RhPdCuAl in F-43m, at 12 GPa by hybrid DFT (HSE06) → volume 13 Å³/atom
MgZrTiO5 in Cmc21 by mBEEF → volume 12 Å³/atom
NbBSe in R-3m, +1.5% strain applied along the [1-100] axis by r²SCAN+D3(BJ) → volume 15 Å³/atom
NbTaMo₄ in P3m1 by DFT (r2SCAN) → volume 16 Å³/atom
Cs₂ThBrCl₄I in I4mm by DFT (r2SCAN) → volume 39 Å³/atom
TiRu3 in P63/mmc by MACE-MPA-0 (machine-learned potential) → volume 14 Å³/atom
Nb₂WVC₄ in P3m1 by DFT (r2SCAN) → volume 11 Å³/atom
FrBiBr₆ in R-3, biaxially strained by +1.5% in the (11-20) plane by PET-MAD-S 1.6 (machine-learned potential) → volume 36 Å³/atom
ThOsH6 in R-3m, +1% biaxial strain in the (10-10) plane by DFT (PBEsol) → volume 8 Å³/atom
CdSe (cadmium(II) selenide) in P6₃/mmc by DFT (PBEsol) → volume 23 Å³/atom; vs experiment: CdSe (P63mc): volume = 28.05 Å³/atom (diffraction)
FeCoSn₄ in I422 by PET-OMat-S (machine-learned potential) → volume 19 Å³/atom
AgCuCdSiTe₄ in I-4, biaxially strained by +2% in the (110) plane by DFT (r2SCAN) → volume 30 Å³/atom